tetragonal Au3Cd (space group I4/mmm)
functional: r2SCAN
heat of formation: -0.16 eV per atom

rhombohedral NaScTi2O6 (space group R3)
functional: HSE06, of the electrons alone, at long wavelengths
optical anisotropy Δn: 0.131
refraction index: 2.149

monoclinic Ba2As3P4Br (space group P2_1/m), temperature: 300
functional: r2SCAN+rVV10
r2SCAN Boltzmann-transport lattice thermal conductivity κ_l along the best-conducting direction at room temperature: 0.65 W/m·K
lowest principal lattice thermal conductivity at room temperature from the phonon Boltzmann equation with r2SCAN force constants: 0.43 W/m·K
highest-to-lowest directional ratio of lattice thermal conductivity κ_l at room temperature obtained by solving the BTE with r2SCAN force constants: 1.52
lattice contribution to the thermal conductivity at room temperature (directional average, single isotope per element, r2SCAN + BTE): 0.52 W/m·K
average frequency-normalised phonon broadening at room temperature from r2SCAN including dispersion interactions: 4.6 %
relative coherence contribution to the lattice thermal conductivity at room temperature (dispersion-corrected r2SCAN): 26 %

orthorhombic SbBrF2 (space group Pmn2_1)
functional: r2SCAN+rVV10
magnetic moment per atom: 0.00 μ_B/atom

tetragonal WGeSi (space group P4/nmm)
functional: PBEsol
electron-phonon resistivity at 300 K: 11.8 μΩ-cm

hexagonal NbO2 (space group P6_3/mmc)
functional: r2SCAN
heat of formation: -2.43 eV per atom
expt.: NbO2 (I41/a): formation enthalpy = -795 kJ/mol (298 K)

tetragonal Rb2TeI2Cl4 (space group I4/m)
functional: r2SCAN+rVV10
volume: 34.4 Å3/atom

tetragonal LiZnPS4 (space group I-4)
functional: HSE06
calculated min. direct gap: 4.09 eV

tetragonal KBe2Sb2 (space group I4/mmm)
functional: r2SCAN
magnetic moment per atom: 0.00 μ_B/atom

orthorhombic Na2CuP (space group Cmcm)
functional: r2SCAN, of the electrons alone, at long wavelengths
refraction index: 2.965
optical anisotropy Δn: 1.119

orthorhombic K3AgO2 (space group Ibam)
functional: r2SCAN
volume: 20.4 Å3/atom
expt.: K3AgO2 (P212121): volume = 21.24 Å³/atom (diffraction)

trigonal Ti4In2BC (space group P-3m1)
functional: r2SCAN
ρ_calc: 5.91 g/cm^3
cohesive energy (E_coh): 5.29 eV per atom
total density of states (TDOS) at E_F: 0.477 per eV per atom

Zr3V2Ge3B (space group P63/mcm)
functional: a learned potential, quasi-harmonic to first order, on a structure that the potential relaxed and DFT didn't
thermal expansion coefficient along the c axis at room temperature from a machine-learned potential: 7.2 ppm/K

trigonal BaGa2H2 (space group P-3m1)
functional: r2SCAN
ρ_calc: 5.29 g/cm^3
cohesive energy (E_coh): 3.03 eV per atom
total density of states (TDOS) at E_F: 0.038 per eV per atom

tetragonal CuInSi2As4 (space group I-4)
functional: HSE06
calculated VBM–CBM gap: 1.31 eV

CuAlGeSiAs4 (space group I-4)
functional: r2SCAN
heat of formation: -0.22 eV per atom